When rhombohedral ordered Cd0.5Hg0.5S0.5Se0.5 in R3m (under 4 GPa pressure) is calculated with DFT-HSE06, the calculated lowest direct bandgap is 0.849 eV.
In the lab, unstrained CaSe (Fm-3m) shows a highest zone-centre phonon of 168 cm⁻¹ (single crystal, infrared reflection). We ran rev-vdW-DF2 on cubic CaSe in Fm-3m (in the PbSe lattice) (remark: without LO-TO splitting) and found that its ω_max(Γ) is 124 1/cm.
We ran DFT-PBEsol on hexagonal AgYO2 in P63/mmc ((11-20) biaxial strain, ε = -0.5%) and found that its static relative permittivity is 11.
Measurements on Bi2SeTe2 (R-3m) find a formation enthalpy of -112 kJ/mol, or -0.232 eV/atom. We ran PBE+D3(BJ) on Bi2SeTe2 in C2/m and found that its E_f is -0.2 eV/atom.